lanthanum gold germanide (LaAuGe) [P63mc, #186], (0001)-plane biaxial strain: -1.5% by PBEsol (remark: doubtful) → resistivity from phonons at 300 K (in the basal plane) 75.65 μΩ cm, resistivity from phonons at 300 K (along c) 238.6 μΩ cm, electron-phonon coupling constant λ 0.289, electrons' mean free path at 300 K 9.393 nm
chalcopyrite AgInS2 by PET-OMAD-S (machine-learned potential) → volume 23.9 Å³/atom; vs expt.: volume = 24.16 Å³/atom (diffraction)
2H-SnS2, (0001)-plane biaxial strain: +0.75% by PBE+D3(BJ) → shear modulus (Hill average) 23.18 GPa, Young's modulus (Hill average) 57.04 GPa, elastic constant C11 120.9 GPa, elastic constant C12 31.04 GPa, elastic constant C13 14.46 GPa
zinc-blende GaAs [F-43m, #216] by PBEsol → Poisson's ratio (Hill average) 0.242, Vickers hardness (empirical estimate) 6.523 GPa, longitudinal speed of sound in a polycrystal 4.899 km/s, transverse speed of sound in a polycrystal 2.858 km/s, elastic Debye temperature 333.3 K; vs expt.: Poisson's ratio = 0.24, Vickers hardness = 7.5 GPa (sphalerite, 50 g load), longitudinal speed of sound = 5.24 km/s, transverse speed of sound = 3.35 km/s (single crystal, 300 K, piezoelectrically active shear mode), Debye temperature = 360 K (zinc blende, calorimetric)
RhCuAl intermetallic [F-43m, #216] by PBEsol → lowest optical phonon at the zone centre (negative if imaginary) 198.5 cm⁻¹, electron-phonon coupling constant λ 0.558, electrons' mean free path at 300 K 5.590 nm
half-Heusler ZrCoAs by AM05 → hole mass (harmonic mean over directions) 1.194 m_e, shear modulus (Hill average) 91.00 GPa, Young's modulus (Hill average) 231.4 GPa, elastic constant C11 304.3 GPa, elastic constant C12 101.0 GPa
alpha-GeTe [R3m, #160] by PBEsol (remark: without LO-TO splitting) → highest zone-center phonon frequency 122 cm-1; vs expt.: highest zone-centre phonon = 122 cm⁻¹ (rhombohedral, A1 mode, Raman)
rubidium silver chloride (RbAg3Cl4) [Pm-3m, #221] by PBEsol → transverse speed of sound in a polycrystal 1.460 km/s, elastic Debye temperature 171.4 K